Calculated properties

[PBE] ordered Si0.5Ge2.5N4 [#82], S-for-N substitution (next to 2 Ge and 1 Si), 12.5% S doping: theoretical maximum bandgap in the neighbourhood of the Fermi energy = 0.403 eV, theoretical occupied-unoccupied gap = 0.000 eV
[HSE06] calcite-type chromium(III) borate, P-for-O substitution, site fraction 1/24: theoretical maximum bandgap in the neighbourhood of the Fermi energy = 2.499 eV, theoretical occupied-unoccupied gap = 2.499 eV, total spin magnetic moment of the cell = 23 μB, maximum spin magnetic moment on a single atom = 2.948 μB
[r2SCAN0] cadmium indium selenide (CdIn2Se4) [#111], ε_biaxial = +1%, strain plane (001): theoretical maximum bandgap in the neighbourhood of the Fermi energy = 2.712 eV, theoretical occupied-unoccupied gap = 2.712 eV; vs observed: unstrained CdIn2Se4 (α, P-42m): band gap = 1.55 eV (indirect, photoconductivity)
[RPBE] ScAlCO [#186], neutral H in an interstitial position, 32-atom host supercell: theoretical maximum bandgap in the neighbourhood of the Fermi energy = 0.983 eV, theoretical occupied-unoccupied gap = 0.000 eV
[MS2] In2AlP2As [#156]: theoretical maximum bandgap in the neighbourhood of the Fermi energy = 1.040 eV, theoretical occupied-unoccupied gap = 1.040 eV
[PBEsol0] Li5TaO5 [#12], Nb-for-Ta substitution, site fraction 1/6: theoretical maximum bandgap in the neighbourhood of the Fermi energy = 5.820 eV, theoretical occupied-unoccupied gap = 5.820 eV
[PBE] arsenic(III) selenide (As2Se3), 2D form: theoretical maximum bandgap in the neighbourhood of the Fermi energy = 0.730 eV, theoretical occupied-unoccupied gap = 0.730 eV
[PBE] M'-yttrium tantalate, neutral O-site vacancy (3-fold site), 24-atom host supercell: theoretical maximum bandgap in the neighbourhood of the Fermi energy = 2.744 eV, theoretical occupied-unoccupied gap = 1.023 eV; vs observed: YTaO4 (P2/c): optical gap = 5.1 eV (at an unstated temperature, from absorption and luminescence, on a powder)
[HSE06] NaSnP [P63mc], neutral P interstitial, 24-atom cell: theoretical maximum bandgap in the neighbourhood of the Fermi energy = 0.602 eV, theoretical occupied-unoccupied gap = 0.000 eV; vs observed: undoped NaSnP (P63mc): optical gap = 0.95 eV (from a Tauc plot for an indirect gap, at an unstated temperature, by diffuse reflectance)
[PBEsol] calcite-type FeBO3 [R-3c], In substituting for Fe, 1 in 8: theoretical maximum bandgap in the neighbourhood of the Fermi energy = 0.622 eV, theoretical occupied-unoccupied gap = 0.622 eV
[PBEsol+D3(BJ)] SnSi5N8 [Pm], neutral N vacancy (site 4 of 8), 28-atom cell (remark: doubtful): theoretical maximum bandgap in the neighbourhood of the Fermi energy = 0.722 eV
[HSE06] MgZnO2 [P3m1]: theoretical maximum bandgap in the neighbourhood of the Fermi energy = 3.196 eV, theoretical occupied-unoccupied gap = 3.196 eV; vs observed: Mg0.5Zn0.5O (alloy): band gap = 4.5 eV (film, metastable solid solution)
[TASK] tetragonal perovskite lead titanium oxide, Ag-for-Pb substitution, 25% Ag doping: theoretical maximum bandgap in the neighbourhood of the Fermi energy = 2.768 eV, theoretical occupied-unoccupied gap = 0.000 eV
[HSEsol] MgCdZnO3 [#156], N-for-O substitution (site 5 of 6), site fraction 1/18: theoretical maximum bandgap in the neighbourhood of the Fermi energy = 0.858 eV, theoretical occupied-unoccupied gap = 0.000 eV, total spin magnetic moment of the cell = 1 μB, maximum spin magnetic moment on a single atom = 0.602 μB
[HSE06] ordered ZnS0.5Se0.5 [#156]: theoretical maximum bandgap in the neighbourhood of the Fermi energy = 2.777 eV, theoretical occupied-unoccupied gap = 2.777 eV
[rev-vdW-DF2] ordered Sn0.2Si0.8C [#156]: theoretical maximum bandgap in the neighbourhood of the Fermi energy = 0.956 eV, theoretical occupied-unoccupied gap = 0.956 eV
[HSE06+D3(BJ)] magnesium diselenite (MgSe2O5) [#60]: theoretical maximum bandgap in the neighbourhood of the Fermi energy = 4.248 eV, theoretical occupied-unoccupied gap = 4.248 eV
[AM05] spinel Sc2MnSe4, neutral Sc-site vacancy, 28-atom host supercell: theoretical maximum bandgap in the neighbourhood of the Fermi energy = 0.374 eV, theoretical occupied-unoccupied gap = 0.000 eV
[HSE06@PBE] Li2GeO3 [Cmc21], Si substituting for Ge, 1 in 6: theoretical maximum bandgap in the neighbourhood of the Fermi energy = 5.782 eV, theoretical occupied-unoccupied gap = 5.782 eV; vs observed: undoped Li2GeO3 (Cmc21): optical gap = 6.0 eV
[r2SCAN] 21R-silicon carbide, N-for-C substitution (site 4 of 7), 4.76% N doping: theoretical maximum bandgap in the neighbourhood of the Fermi energy = 1.993 eV, theoretical occupied-unoccupied gap = 0.000 eV; vs observed: undoped SiC (21R, R3m): band gap = 2.86 eV (exciton energy gap, at 4.2 or 6 K)
[mBJ] ordered Cd0.5Zn0.5S [#156], Sb-for-Cd substitution, 25% Sb doping (remark: doubtful): theoretical maximum bandgap in the neighbourhood of the Fermi energy = 0.856 eV
[PBE+D3(BJ)] GaAl5N6 [#156]: theoretical maximum bandgap in the neighbourhood of the Fermi energy = 3.349 eV, theoretical occupied-unoccupied gap = 3.349 eV
[PBE+D3] chalcopyrite magnesium silicon nitride [#122], neutral Mg-site vacancy, 32-atom host supercell: theoretical maximum bandgap in the neighbourhood of the Fermi energy = 2.487 eV, theoretical occupied-unoccupied gap = 0.483 eV; vs observed: undoped MgSiN2 (Pna21): band gap = 5.6 eV (X-ray emission and absorption)
[LDA] GeSiO4 [P-421m], neutral Si-on-Ge antisite, 24-atom cell: theoretical maximum bandgap in the neighbourhood of the Fermi energy = 3.027 eV, theoretical occupied-unoccupied gap = 3.027 eV